Simulation summary

* trigonal Cd2MgSe3 [#156], ε_[1-100] = +4.5%, uniaxial: PET-OMAD-S (machine-learned potential) volume 28 Å³ per atom
* monoclinic caustic soda [#11], (001) biaxial strain, ε = -2%: r²SCAN volume 10 Å³ per atom [expt.: unstrained NaOH (P21/m): volume = 10.98 Å³/atom (diffraction)]
* rhombohedral Ge2C3 [#160]: GFN1-xTB (tight binding) volume 11 Å³ per atom
* trigonal PbZnTe2 [#156]: PBE volume 38 Å³ per atom
* NiAs-type nickel monotelluride [#194]: PBEsol volume 18 Å³ per atom [expt.: volume = 18.15 Å³/atom (diffraction)]
* trigonal ordered In0.5Ga0.5Se [#156]: PBE+D3(BJ) volume 27 Å³ per atom
* rutile titanium(IV) oxide [#136], (001) biaxial strain, ε = +1%: r²SCAN volume 11 Å³ per atom [expt.: unstrained TiO2 (P42/mnm): volume = 10.41 Å³/atom (diffraction)]
* monoclinic Ir2PtNiSi4 [#6]: PET-OMat-S (machine-learned potential) volume 14 Å³ per atom
* orthorhombic PdSn4 [#68], ε_[001] = -0.5%, uniaxial: SevenNet-l3i5 (machine-learned potential) volume 25 Å³ per atom [expt.: unstrained PdSn4 (Ccce): volume = 23.55 Å³/atom (diffraction)]
* rhombohedral K4ZnCSe [#160], (0001) biaxial strain, ε = -1%: LDA volume 28 Å³ per atom
* monoclinic LiGaW2O8 [#13]: SevenNet-0 (machine-learned potential) volume 11 Å³ per atom
* alpha-manganese monotelluride, spin-restricted: PBEsol volume 17 Å³ per atom [expt.: MnTe (P63/mmc): volume = 25.20 Å³/atom (diffraction)]
* Si3Ge [P-4m2]: GFN1-xTB (tight binding) volume 23 Å³ per atom
* trigonal ordered Zn0.5Hg0.5S0.5Se0.5 [#156], at 1 GPa: r²SCAN volume 24 Å³ per atom
* monoclinic Ru2RhCo [#10]: rVV10 volume 13 Å³ per atom
* rhombohedral Hg7S6Se [#160]: SevenNet-l3i5 (machine-learned potential) volume 28 Å³ per atom
* monoclinic ScNbNi2 [#6], ε_[100] = +2.4%, uniaxial: PBEsol volume 15 Å³ per atom
* spinel ZnGa2O4 [Fd-3m]: PBEsol volume 11 Å³ per atom
* monoclinic ordered InGa0.5Al0.5O3 [#8]: r²SCAN volume 12 Å³ per atom
* orthorhombic BaPbZr2O6 [#38], (001) biaxial strain, ε = +2.4%: PBEsol volume 15 Å³ per atom
* K2Te3 [Pnma]: PET-OMat-S (machine-learned potential) volume 39 Å³ per atom [expt.: volume = 37.70 Å³/atom (diffraction)]
* monoclinic ordered MoS0.25Se1.75 [#6], (001) biaxial strain, ε = +1.5%: rev-vdW-DF2 volume 21 Å³ per atom
* cubic BeBi3PS4 [#215]: revTPSS volume 24 Å³ per atom
* monoclinic CsNi2O3 [#12]: PBE+U volume 18 Å³ per atom
* monoclinic CaSnCd2Se4 [#12], at 12 GPa: PET-OMAD-S (machine-learned potential) volume 21 Å³ per atom
* Ru2VN3 [P-6]: PET-OMat-S (machine-learned potential) volume 10 Å³ per atom
* tetragonal ZrCd2 [#139], (001) biaxial strain, ε = -1.5%: PBE volume 22 Å³ per atom
* cubic ordered Cd0.75Zn0.25O [#221]: PBE volume 13 Å³ per atom
* cubic PdAu2Sn [#225]: PBEsol volume 18 Å³ per atom
* InN [P63/mmc]: rev-vdW-DF2 volume 13 Å³ per atom [expt.: InN (P63mc): volume = 15.39 Å³/atom (diffraction)]
* Na4Br3Cl [Pm-3m], +2% biaxial strain in the (001) plane: LDA volume 24 Å³ per atom
* monoclinic KCu7O4 [#12]: SevenNet-l3i5 (machine-learned potential) volume 15 Å³ per atom